| crystal | symmetry | case | method | atomic volume [Å³/atom] | measured |
|---|---|---|---|---|---|
| hcp Os | - | +0.8% biaxial strain in the (0001) plane | optB86b-vdW | 14.3 | unstrained Os (P63/mmc): volume 13.98 Å³/atom (diffraction) |
| ordered Li2Se0.5S0.5 | R-3m | 1 + 1 superlattice | DFT-PBE | 16.7 | - |
| Rb | Im-3m | at 8 GPa | DFT-PBEsol | 40.7 | Rb (Im-3m) at ambient pressure: volume 88.37 Å³/atom (77 K, diffraction) |
| intermetallic YGa6 | Pm-3m | - | DFT-PBEsol | 28.5 | YGa6 (P4/nbm): volume 19.07 Å³/atom (diffraction) |
| indium phosphide InP | - | +1% biaxial strain in the (110) plane | GFN1-xTB (tight binding) | 27.0 | unstrained InP (F-43m): volume 25.03 Å³/atom (diffraction) |
| NaCl-type CaTe | - | - | SevenNet-0+D3(BJ) (machine-learned potential) | 31.3 | volume 31.93 Å³/atom (diffraction) |
| ThCr2Si2-type Co2ScSi2 | - | - | PET-OMAD-S (machine-learned potential) | 13.2 | - |
| BN | P-6m2 | -2% biaxial strain in the (0001) plane | DFT (LDA) | 8.3 | unstrained BN (F-43m): volume 5.91 Å³/atom (diffraction) |
| LuRu2Si2 | I4/mmm | - | SevenNet-0 (machine-learned potential) | 16.4 | volume 16.11 Å³/atom (diffraction) |
| MgAgAs-type LuNiSb | - | - | PET-OMAD-S (machine-learned potential) | 19.9 | volume 20.04 Å³/atom (diffraction) |
| zinc-blende CdSe | F-43m | - | DFT (LDA) | 27.7 | CdSe (P63mc): volume 28.05 Å³/atom (diffraction) |
| intermetallic Mg3Lu2Sc | P-3m1 | - | DFT-PBEsol | 24.1 | - |
| CsCl-type AgCd | - | +1.2% uniaxial strain along [111] | DFT (LDA) | 17.2 | unstrained AgCd (Pm-3m): volume 18.46 Å³/atom (diffraction) |
| 1T-SnS2 | - | -1.5% uniaxial strain along [1-100] | PBEsol+D3 | 21.6 | - |
| titanium tantalum vanadium carbide TiTaVC2 | R3m | - | PET-OMat-S (machine-learned potential) | 11.8 | - |
| indium telluride InTe | Fm-3m | at 1.5 GPa | DFT-PBEsol | 28.4 | InTe (Fm-3m) at ambient pressure: volume 29.22 Å³/atom (diffraction) |
| Ca6As2PI3 | C2/m | - | DFT-PBEsol | 29.5 | - |
| NiAs-type PtSn | P63/mmc | at 4 GPa | LAK | 20.4 | PtSn (P63/mmc) at ambient pressure: volume 19.78 Å³/atom (diffraction) |
| ZrNb2C3 | P-3m1 | - | DFT (r2SCAN) | 11.8 | - |
| Mg2Si | Fm-3m | +3% uniaxial strain along [111] | RPBE | 22.4 | unstrained Mg2Si (Fm-3m): volume 21.22 Å³/atom (diffraction) |
| ordered Cd0.5Hg0.5S | P3m1 | at 4 GPa | PET-OMAD-S (machine-learned potential) | 23.6 | - |
| ordered In0.5Al0.5N | R3m | -1% biaxial strain in the (0001) plane | DFT-PBEsol | 12.7 | - |
| HfTiNbN3 | I4mm | - | MACE-MPA-0 (machine-learned potential) | 10.9 | - |
| Ge5Si | P3m1 | +1.5% biaxial strain in the (11-20) plane | Tersoff (force field) | 22.7 | - |
| B2 LaIn | - | - | DFT (LDA) | 28.5 | - |
| lithium barium fluoride LiBaF3 | Pm-3m | +3% uniaxial strain along [001] | PET-OMat-S (machine-learned potential) | 13.4 | - |
| defect chalcopyrite CdGa2S4 | I-4 | - | PET-MAD-S 1.6+D3(BJ) (machine-learned potential) | 22.3 | volume 22.37 Å³/atom (diffraction) |
| β-cristobalite SiO2 | I-42d | - | DFT-PBEsol | 15.3 | SiO2 (P3121): volume 12.58 Å³/atom (diffraction) |
| C54 TiSi2 | Fddd | +0.75% uniaxial strain along [010] | DFT (LDA) | 13.6 | unstrained TiSi2 (Fddd): volume 14.14 Å³/atom (diffraction) |
| tantalum hafnium nitride TaHf2N3 | P-6m2 | - | DFT-PBEsol | 11.3 | - |
| 2H-GaP | - | - | PET-OMat-S+D3(BJ) (machine-learned potential) | 20.2 | GaP (F-43m): volume 20.24 Å³/atom (diffraction) |
| delafossite YCuO2 | R-3m | - | PBE+U | 15.8 | - |